Simulation summary

formula, space group, system, experimental value, method, remark, result
PbHf2Ba3O9, "P-3m1, #164", -, -, PBEsol0, -, computed Eg 5.65 eV
MgCdPt2In2, P-4m2, -, -, r2SCAN+rVV10+SOC, -, computed Eg 0.00 eV
Au2SiSe3, "Cmc21, #36", -, -, HSE06, doubtful: it relaxed to a cell whose proportions differ from the given one's by over 8%, average volume per atom 30.2 Å³ per atom
defect chalcopyrite magnesium gallium selenide, -, -, -, LDA, -, average volume per atom 24.2 Å³ per atom
C15 Ni2La, "Fd-3m, #227", -, -, MACE-MPA-0 (machine-learned potential), without LO-TO splitting, highest Γ-point phonon frequency 193 cm⁻¹
yttrium oxytelluride, "I4/mmm, #139", -, -, PBEsol, -, average volume per atom 18.6 Å³ per atom
BaSrHf2O6, Imm2, -, -, LMBJ, doubtful, hole eff. mass (directional harmonic avg.) 2.646 m_e
Cs3OI, Pm-3m, -, -, PBEsol, -, enthalpy of formation -1.31 eV per atom
PbCuPtMg, "F-43m, #216", -, -, HSE06, -, B0 93 GPa
BiGeTe2, "R-3m, #166", -, -, r2SCAN, -, N(E) within ~0.2 eV of EF 0.568 states/eV per atom; Fermi velocity averaged over the Fermi surface 9.165 10⁵ m/s
Ba2CrNbS4O2, I4/mmm, -, -, rev-vdW-DF2, not the ground state; doubtful: it includes the strain energy of another functional's geometry, enthalpy of formation -1.93 eV per atom
AgIrLa2, "P4/mmm, #123", -, -, PBEsol, -, average volume per atom 23.8 Å³ per atom
WHf2Si6, "C222, #21", -, -, rSCAN, -, N(E) within ~0.2 eV of EF 0.212 states/eV per atom
MgSnPAs, I212121, -, -, LDA, -, CBM effective mass 0.09 m_e
ZnFe6Ge, "P4/mmm, #123", -, -, HSE06, doubtful: it relaxed to a cell whose proportions differ from the given one's by over 8%, lowest zone-center optical phonon frequency (negative if imaginary) 118.5 cm⁻¹
H4CrO2Br2, C2/m, -, -, PBEsol+DMFT, -, largest local d moment surviving at long times in the paramagnet 3.933 μB; highest instantaneous on-site magnetic moment of the d electrons 3.983 μB
MgSc2Ti, P4/mmm, -, -, LDA, -, lowest zone-center optical phonon frequency (negative if imaginary) 147.0 cm⁻¹
LaZn2Si2, "P4/mmm, #123", -, -, PBEsol, -, "N(E) within ~0.2 eV of EF 0.329 states/eV per atom; orientationally averaged unscreened plasma frequency 5.208 eV; ωp (basal plane) 5.226 eV; Drude plasma frequency for light polarized along c 5.174 eV; bulk resistivity × MFP, directional mean 14.61 10⁻¹⁶ Ω m²; basal-plane ρλ 14.28 10⁻¹⁶ Ω m²"
InNiAuPd, "Pmmm, #47", -, -, PBEsol, -, room-temperature resistivity 10.8 μΩ cm
Al2BP3, "Imm2, #44", -, -, r2SCAN, -, enthalpy of formation -0.49 eV per atom
HgI2Br, "P1, #1", -, -, r2SCAN+D3(BJ), doubtful, hole eff. mass (directional harmonic avg.) 1.472 m_e
Mg2SeS, P4/mmm, 1 + 1 superlattice, -, MS-PBEl, -, average volume per atom 19.4 Å³ per atom
Pb2Mo, "I4/mcm, #140", -, -, mBEEF, -, N(E) within ~0.4 eV of EF 0.538 states/eV per atom
In4CdSb4S, "R3m, #160", -, -, r2SCAN, -, average volume per atom 33.4 Å³ per atom
Mo3TaTi2, "Cmmm, #65", uniaxial strain ∥ [100]: +1%, -, OFR2, -, average volume per atom 15.9 Å³ per atom
VP, I41md, -, VP (P63/mmc): volume 13.62 Å³/atom (diffraction), PET-MAD-S 1.6 (machine-learned potential), -, average volume per atom 13.2 Å³ per atom
ZnK2Cs2P2, "R-3m, #166", -0.75% biaxial strain parallel to (11-20), -, HSEsol, -, computed Eg 1.54 eV
SrAu, R-3m, -, -, PBEsol, without LO-TO splitting, highest Γ-point phonon frequency 133 cm⁻¹
Y2AsN, "P4/mmm, #123", -, -, PBEsol, -, average volume per atom 19.4 Å³ per atom
SnCs2BrI3, "Immm, #71", -, -, LDA, -, average volume per atom 45.3 Å³ per atom
ZnAuY4, "P4/mmm, #123", -, -, MACE-MPA-0 (machine-learned potential), -, lowest zone-center optical phonon frequency (negative if imaginary) 47.21 cm⁻¹
ZrPt2S2Se4, C2/m, on the lattice of ZrSn2S2Se4, -, rVV10, -, lowest zone-center optical phonon frequency (negative if imaginary) -57.72 cm⁻¹